SrSi2 [R-3m], (11-20) surface, 5.8 Å film by GGA-PBE → calculated Eg 0.0 eV [measured: bulk SrSi2 (P4132): band gap = 0.04 eV (infrared optical conductivity)]
CTa2, (11-20)-oriented film, t ≈ 8 Å, outermost Ta atoms replaced with Nb by r²SCAN → vacuum work function 3.5 eV
rutile HfO2 [P42/mnm, no. 136], (001) face, 6.4 Å thick film by HSE06@PBE → calculated Eg 5.8 eV [measured: bulk HfO2 (monoclinic, P21/c): band gap = 5.7 eV]
Al2As5Ga2In2Sb [C2, no. 5] by GGA-PBEsol → Sb–neighbour distance averaged over the 4 closest atoms 2.625 Å, As–neighbour distance averaged over the 4 closest atoms 2.537 Å
H2CdO2 [P-3m1], under -1.6% of biaxial strain in the (0001) plane (on the ordered crystal's own axes) by PBE+D3(BJ) → cell parameter a 3.496 Å, length of lattice vector c 4.645 Å [measured: unstrained H2CdO2 (P-3m1): a = 3.475, c = 4.67 Å]
ThCr2Si2-type Ir2Si2Y, (100) face, 12.0 Å thick film by GGA-PBE → N(E) within ~0.2 eV of EF 0.497 states/eV per atom
ordered Mg0.5Zn0.5O [P3m1, no. 156], (11-20) face, 8.2 Å thick film by PBE+D3 → calculated Eg^dir 2.173 eV [measured: Mg0.5Zn0.5O (alloy, P63mc): band gap = 4.5 eV (film)]
Hf3ZrSe8 [P2/m], sheet, 1 layer by PBE+D3(BJ) → conduction band minimum below the vacuum level 5.0 eV
C2GaV [P3m1, no. 156], Ge on the Ga site (4-fold site), 1 in every 8 substituted by r²SCAN → N(E) within ~0.4 eV of EF 0.342 states/eV per atom
MgO2Sn [P21/m, no. 11], (010) face, 7.0 Å thick film by AM05 → conduction band minimum below the vacuum level 2.6 eV
cubic H2Ti, (110) face, 10.8 Å thick film by r²SCAN (remark: doubtful: it includes the strain energy of another functional's geometry) → surface energy per unit area 1.8 J m⁻²
Pb2SSe [R-3m], (11-20) surface, 4.3 Å film by GGA-PBE → surface energy per unit area 0.2 J m⁻²
ordered Sb2Se1.5Te1.5 [C2/m, no. 12], freestanding sheet, 2-layer stack by HSE06+D3(BJ) → E_vac − E_VBM 5.2 eV
As2Se3, neutral antisite Se on the As sublattice (6-fold site) in a sheet, selenium-rich, 30 atoms/cell by PW91 (remark: doubtful: it includes the strain energy of another functional's geometry) → energy of formation 1.2 eV
K2WO4 [C2/m] by r²SCAN → crystal density 4.221 g/cm3, average nearest-neighbor distance 2.044 Å, cell parameter a 12.40 Å, length of lattice vector b 6.093 Å, length of lattice vector c 7.541 Å, angle β between the conventional lattice vectors a and c 115.7 ° [measured: density = 4.208 g/cm³ (monoclinic), a = 12.39, b = 6.105, c = 7.56 Å (crystal structure determination, on the paper's own axes)]
S4SnV [C2/m, no. 12], freestanding sheet, 1-layer by DFT-LDA → N(E) within ~0.2 eV of EF 0.477 states/eV per atom, spin polarization near the Fermi level 43.36 %, largest on-site spin moment 0.632 μB
AuS2Sb [P4mm, no. 99], freestanding sheet, 2-layer stack by DFT-LDA → calculated Eg 0.0 eV
CuTi [Pnma, no. 62], (100) face, 7.8 Å thick film by EAM (force field) → surface energy per unit area 1.6 J m⁻²
CCaN2 [R-3m, no. 166], Ga on the C site, 1 in every 8 substituted by DFT-LDA (remark: doubtful: it includes the strain energy of another functional's geometry) → substitution energy E_sub 4.1 eV
orthorhombic tridymite (SiO2) [C2221], (110) surface, 13.1 Å film by HSE06@PBE → conduction band minimum below the vacuum level 4.1 eV [measured: SiO2 (amorphous): electron affinity = 0.9 eV (300 K, approximate)]
CdMnTe2 [P-3m1, no. 164] by HSEsol → calculated Eg 0.0 eV [measured: CdMnTe2 (alloy, F-43m): band gap = 2.2 eV (293 K, optical absorption edge)]
AsB2Sb [R3m, no. 160], (11-20) face, 3.5 Å thick film by GGA-PBEsol → E_vac − E_VBM 5.1 eV
AlAs2In2Sb [P3m1, no. 156] by GGA-PBEsol → bulk modulus 55 GPa
wurtzite InN, (11-20) face, 9.0 Å thick film by PBEsol+D3 → E_vac − E_VBM 5.4 eV